DFT results

According to DFT-r2SCAN, MgCdSi2P4 [I-4] has a Debye temperature from elastic constants of 434.3 K.
According to rSCAN, IrGa [P6_3/mmc] has a mean atomic volume of 15.7 Å³/atom. Measurements on IrGa (Pm-3m) find a volume of 13.55 Å³/atom (diffraction).
According to DFT-PBEsol, BaRuAs [P4/nmm] (remark: without LO-TO splitting) has a highest-frequency Γ mode without LO–TO splitting of 269 1/cm.
At the MACE-MPA-0+D3(BJ) (machine-learned potential) level, Cs2SrMg2S4 [C2/m] (+1.6% biaxial strain in the (001) plane) shows a lowest optical-branch frequency at the BZ center (negative for an imaginary mode) of 38.94 1/cm.
At the MS-PBEl level, cubic BAs shows a mean atomic volume of 13.9 Å³/atom. Experimentally, it has a volume of 13.63 Å³/atom (diffraction).
According to DFT-r2SCAN, HfGeO4 [I41/a] has a static k value of 16.2.
At the DFT-HSE06 level, HfPdCuIn [F-43m] shows a calculated electronic band gap of 0.00 eV.
According to DFT-HSE06, Sc6Ga2N [Fm-3m] (-0.5% (001) biaxial strain) has a N(E) within ~0.2 eV of EF of 0.770 states/eV per atom.